| compound | space group | case | method | remark | result | experiment |
|---|---|---|---|---|---|---|
| 4H-silicon carbide | P6₃mc | (112̄0) in-plane biaxial strain of +2% | PBEsol | - | a-axis lattice constant 3.121 Å; cell parameter along the c axis 10.28 Å; ρ 3.110 g/cc; mean nearest-neighbor separation 1.898 Å; shortest Si–neighbor distance in the first coordination shell 1.897 Å; longest Si–X distance (X = first-shell neighbor) 1.928 Å | unstrained SiC (4H, P63mc): a = 3.08 Å (may contain about 1 at% Al, X-ray diffraction), density = 3.22 g/cm³ (298 K, from lattice parameters) |
| trigonal GeBi₂Sb₂Te₇ | P3̄m1 | - | rev-vdW-DF2 | - | a-axis lattice constant 4.346 Å; cell parameter along the c axis 23.84 Å; ρ 6.929 g/cc; mean nearest-neighbor separation 3.060 Å | - |
| Tl2MnF6 | P42/mnm | - | PBE+U | - | a-axis lattice constant 5.449 Å; cell parameter along the c axis 10.57 Å | - |
| monoclinic NaV₄O₈ | C2/m | - | PBE+U | - | a-axis lattice constant 10.42 Å; lattice parameter b 5.931 Å; cell parameter along the c axis 6.653 Å; β angle of the conventional unit cell 119.7 deg | - |
| monoclinic Sn₂HfGeSi₂N₈ | Pm | (001) in-plane biaxial strain of +0.8% | LDA | - | a-axis lattice constant 8.223 Å; lattice parameter b 3.176 Å; cell parameter along the c axis 8.196 Å; ρ 5.788 g/cc; mean nearest-neighbor separation 1.831 Å; shortest Ge–neighbor distance in the first coordination shell 1.812 Å | - |
| monoclinic Sn₂Ge₂SSe₃ | Pm | - | rev-vdW-DF2 | - | a-axis lattice constant 4.476 Å; lattice parameter b 3.980 Å; cell parameter along the c axis 11.15 Å; ρ 5.446 g/cc; mean nearest-neighbor separation 2.639 Å; β angle of the conventional unit cell 90.12 deg | - |
| rhombohedral nickel carbonate | R3̄c | - | r2SCAN | - | a-axis lattice constant 4.597 Å; cell parameter along the c axis 14.62 Å; ρ 4.420 g/cc; mean nearest-neighbor separation 1.445 Å; shortest O–neighbor distance in the first coordination shell 1.290 Å; longest O–X distance (X = first-shell neighbor) 1.290 Å | a = 4.602, c = 14.729 Å (calcite structure, powder, 300 K, energy-dispersive XRD), density = 4.39 g/cm³ (anhydrous) |
| monoclinic ordered Ge₀.₂₅Si₀.₇₅O₂ | C2/m | (100) in-plane biaxial strain of +1% | PBEsol | - | a-axis lattice constant 8.407 Å; lattice parameter b 5.529 Å; cell parameter along the c axis 4.298 Å; ρ 4.736 g/cc; mean nearest-neighbor separation 1.790 Å; shortest O–neighbor distance in the first coordination shell 1.773 Å | - |
| monoclinic Na₂Au₂PbGe | Cm | (001) in-plane biaxial strain of +3% | PBE | - | a-axis lattice constant 11.20 Å; lattice parameter b 4.768 Å; cell parameter along the c axis 7.691 Å; ρ 8.175 g/cc; mean nearest-neighbor separation 2.833 Å; shortest Pb–neighbor distance in the first coordination shell 2.900 Å | - |
| hexagonal Mg₂Gd₃Tl₂ | P6₃/mmc | - | PBE+U | - | a-axis lattice constant 9.756 Å; cell parameter along the c axis 9.787 Å | - |
| orthorhombic Cr₃CAs | Cmcm | - | PBE | - | a-axis lattice constant 2.957 Å; lattice parameter b 10.25 Å; cell parameter along the c axis 7.483 Å | - |
| orthorhombic CuGaAsBr | I2₁2₁2₁ | -2.25% strain applied along the [100] axis | PBE | - | a-axis lattice constant 5.715 Å; lattice parameter b 6.024 Å; cell parameter along the c axis 11.50 Å; ρ 4.832 g/cc; mean nearest-neighbor separation 2.442 Å; shortest Cu–neighbor distance in the first coordination shell 2.351 Å | - |
| trigonal HfTaAlC | P3̄m1 | -2.4% strain applied along the [0001] axis | PBE | - | a-axis lattice constant 3.205 Å; cell parameter along the c axis 13.81 Å; ρ 10.77 g/cc; mean nearest-neighbor separation 2.378 Å; shortest Al–neighbor distance in the first coordination shell 2.851 Å; longest Al–X distance (X = first-shell neighbor) 3.205 Å | - |
| cubic perovskite potassium tantalate | - | -1.5% strain applied along the [111] axis | PBE | - | a-axis lattice constant 4.020 Å; ρ 6.854 g/cc; mean nearest-neighbor separation 2.173 Å; shortest O–neighbor distance in the first coordination shell 2.010 Å; longest O–X distance (X = first-shell neighbor) 2.010 Å; avg. transverse strain ε_T 0.424 % | unstrained KTaO3 (Pm-3m): a = 3.989 Å (single crystal); unstrained KTaO3 (perovskite, Pm-3m): density = 6.97 g/cm³ |
| orthorhombic MnFe₃ | Cmmm | - | PBEsol | doubtful | a-axis lattice constant 4.830 Å; lattice parameter b 6.835 Å; cell parameter along the c axis 2.415 Å; ρ 9.265 g/cc; mean nearest-neighbor separation 2.415 Å; minimum pair distance r_min around Fe sites 2.415 Å | - |
| B32 lithium aluminide | - | - | PBEsol | - | a-axis lattice constant 6.321 Å; ρ 1.785 g/cc; mean nearest-neighbor separation 2.737 Å; shortest Li–neighbor distance in the first coordination shell 2.737 Å; longest Li–X distance (X = first-shell neighbor) 2.737 Å | a = 6.369 Å (300 K), density = 1.725 g/cm³ (δ, cubic) |
| orthorhombic ScPb₂TaO₆ | Amm2 | (010) in-plane biaxial strain of +2.4% | PBEsol | - | a-axis lattice constant 8.280 Å; lattice parameter b 5.675 Å; cell parameter along the c axis 5.979 Å; ρ 8.705 g/cc; mean nearest-neighbor separation 2.043 Å; shortest Sc–neighbor distance in the first coordination shell 2.003 Å | - |
| tetragonal Ba₃ZrTi₂O₉ | P4mm | - | PBEsol | - | a-axis lattice constant 4.059 Å; cell parameter along the c axis 12.14 Å; ρ 6.168 g/cc; mean nearest-neighbor separation 2.151 Å | - |
| trigonal TaWS₃Se | P3m1 | (0001) in-plane biaxial strain of -0.5% | PBE+D3(BJ) | - | a-axis lattice constant 3.244 Å; cell parameter along the c axis 12.19 Å; ρ 8.073 g/cc; mean nearest-neighbor separation 2.454 Å; shortest Se–neighbor distance in the first coordination shell 2.538 Å; longest Se–X distance (X = first-shell neighbor) 2.538 Å | - |
| tetragonal vanadium dioxide | I4/m | pressurized to 5 GPa | PBE | - | a-axis lattice constant 9.926 Å; cell parameter along the c axis 2.822 Å; ρ 3.963 g/cc; mean nearest-neighbor separation 1.832 Å; shortest O–neighbor distance in the first coordination shell 1.812 Å; longest O–X distance (X = first-shell neighbor) 2.072 Å | VO2 (P21/c) at ambient pressure: density = 4.65 g/cm³ (specific gravity); VO2 (VO2 (A_H), I4/m) at ambient pressure: a = 8.476, c = 3.824 Å |
| rhombohedral SrCu₂Ga | R3̄m | +0.5% strain applied along the [0001] axis | r2SCAN | - | a-axis lattice constant 4.245 Å; cell parameter along the c axis 16.03 Å; ρ 5.663 g/cc; mean nearest-neighbor separation 2.610 Å; shortest Cu–neighbor distance in the first coordination shell 2.475 Å; longest Cu–X distance (X = first-shell neighbor) 2.546 Å | unstrained SrCu2Ga (R-3m): a = 4.271, c = 15.925 Å (diffraction) |
| AgCu5Sb2 | Amm2 | +2% biaxial strain in the (001) plane | PBE | - | a-axis lattice constant 4.291 Å; lattice parameter b 5.832 Å; cell parameter along the c axis 10.42 Å; ρ 8.519 g/cc; mean nearest-neighbor separation 2.634 Å; shortest Sb–neighbor distance in the first coordination shell 2.766 Å | - |
| trigonal NbWS₃Se | P3m1 | +2% strain applied along the [112̄0] axis | PBE+D3(BJ) | - | a-axis lattice constant 3.263 Å; cell parameter along the c axis 12.11 Å; ρ 6.638 g/cc; mean nearest-neighbor separation 2.453 Å; shortest Nb–neighbor distance in the first coordination shell 2.454 Å; longest Nb–X distance (X = first-shell neighbor) 2.468 Å | - |
| monoclinic SrMnV₂O₇ | P2₁ | - | PBE+U | - | a-axis lattice constant 5.327 Å; lattice parameter b 10.93 Å; cell parameter along the c axis 5.534 Å; β angle of the conventional unit cell 92.50 deg | - |
| trigonal CdZnSSe | P3m1 | -2.4% strain applied along the [0001] axis | PBEsol | - | a-axis lattice constant 4.047 Å; cell parameter along the c axis 6.567 Å; ρ 5.148 g/cc; mean nearest-neighbor separation 2.433 Å; shortest Cd–neighbor distance in the first coordination shell 2.492 Å; longest Cd–X distance (X = first-shell neighbor) 2.568 Å | - |
| triclinic ordered InAs₀.₂₅P₀.₇₅ | P1 | Cm ordering, 42% unlike pairs | PBE | - | a-axis lattice constant 4.242 Å; lattice parameter b 7.350 Å; cell parameter along the c axis 8.156 Å; ρ 4.795 g/cc; mean nearest-neighbor separation 2.590 Å | - |
| orthorhombic Co₂NiCu | Pmm2 | - | PBEsol | - | a-axis lattice constant 2.461 Å; lattice parameter b 4.059 Å; cell parameter along the c axis 4.254 Å; ρ 9.382 g/cc; mean nearest-neighbor separation 2.447 Å; shortest Ni–neighbor distance in the first coordination shell 2.454 Å | - |
| GaAl6P7 | R3m | - | PBEsol | - | a-axis lattice constant 3.866 Å; cell parameter along the c axis 66.26 Å; ρ 2.605 g/cc; mean nearest-neighbor separation 2.366 Å; shortest P–neighbor distance in the first coordination shell 2.360 Å; longest P–X distance (X = first-shell neighbor) 2.370 Å | - |
| tetragonal BaCaHfTiO₆ | I4̄ | pressurized to 7.5 GPa | LDA | - | a-axis lattice constant 5.472 Å; cell parameter along the c axis 7.968 Å; ρ 6.957 g/cc; mean nearest-neighbor separation 2.062 Å; shortest Ti–neighbor distance in the first coordination shell 1.930 Å; longest Ti–X distance (X = first-shell neighbor) 1.946 Å | - |
| monoclinic Na₂Bi₂S₃Te | Cm | +1.6% strain applied along the [100] axis | PBE | - | a-axis lattice constant 14.50 Å; lattice parameter b 4.161 Å; cell parameter along the c axis 7.239 Å; ρ 5.302 g/cc; mean nearest-neighbor separation 2.871 Å; shortest S–neighbor distance in the first coordination shell 2.799 Å | - |
| Zn4InScO7 | P63/mmc | +3% biaxial strain in the (0001) plane | r2SCAN | - | a-axis lattice constant 3.449 Å; cell parameter along the c axis 32.41 Å; ρ 5.303 g/cc; mean nearest-neighbor separation 1.999 Å; shortest Zn–neighbor distance in the first coordination shell 1.954 Å; longest Zn–X distance (X = first-shell neighbor) 2.065 Å | - |
| MgCdCu2O4 | P4mm | - | r2SCAN | - | a-axis lattice constant 3.902 Å; ρ 5.108 g/cc; mean nearest-neighbor separation 1.991 Å | - |